First-principles data

Q: What does r2SCAN give for ScNi2F8 (I-42m)?
A: The largest atomic spin magnetic moment is 2.020 Bohr magnetons.

Task: estimate the PBE result for Au₅CoY₃ (R3̄, no. 148).
Answer: largest atomic spin magnetic moment 1.650 Bohr magnetons

Task: estimate the PBE+U result for V₂Cd₂PbO₈ (R3̄m, no. 166).
Answer: largest atomic spin magnetic moment 0.000 Bohr magnetons

Task: estimate the PBE result for Heusler InFeCo₂ (Fm3̄m, no. 225).
Answer: largest atomic spin magnetic moment 2.830 Bohr magnetons, VRH Poisson's ratio 0.323, vL (polycrystal) 5.227 km/s, transverse sound velocity vt of the polycrystalline aggregate 2.670 km/s and elastic Debye temperature θD 375.6 K

Experiment gives NiCsCl3 (P63/mmc) an ordered moment of 1.05 μB (for Ni, extrapolated to 0 K).
Q: What does LDA give for NiCsCl₃ (P6₃/mmc, no. 194)?
A: The largest atomic spin magnetic moment is 1.415 Bohr magnetons.

Q: What does PBEsol+U give for AlFeLa₂O₆ (Fm3̄m, no. 225) (at p = 5 GPa)?
A: The largest atomic spin magnetic moment is 3.886 Bohr magnetons.

In the lab, MnGeO3 (orthopyroxene (enstatite type), Pbca) at ambient pressure shows an ordered moment of 4.27 μB (for Mn, 1.1 K, second Mn sublattice, neutron diffraction).
Q: What does PBEsol give for MnGeO₃ (R3c, no. 161) (at p = 5 GPa) (remark: not the ground state)?
A: The largest atomic spin magnetic moment is 4.325 Bohr magnetons.

Q: What does PBE+U give for V₂TiLiO₆ (Cm, no. 8) (-0.8% isotropic strain within the (100) plane)?
A: The largest atomic spin magnetic moment is 1.497 Bohr magnetons.

Q: What does r2SCAN give for AlFeBO₄ (Pnma, no. 62)?
A: The largest atomic spin magnetic moment is 3.650 Bohr magnetons.

Task: estimate the PBE+U result for CrBaF₅ (P2₁2₁2₁, no. 19).
Answer: largest atomic spin magnetic moment 2.910 Bohr magnetons

Q: What does rSCAN give for InMn₂NaTe₄ (I4̄2m, no. 121)?
A: The largest atomic spin magnetic moment is 4.310 Bohr magnetons.

Task: estimate the r2SCAN result for MnTlO₃ (P6₃cm, no. 185).
Answer: largest atomic spin magnetic moment 3.780 Bohr magnetons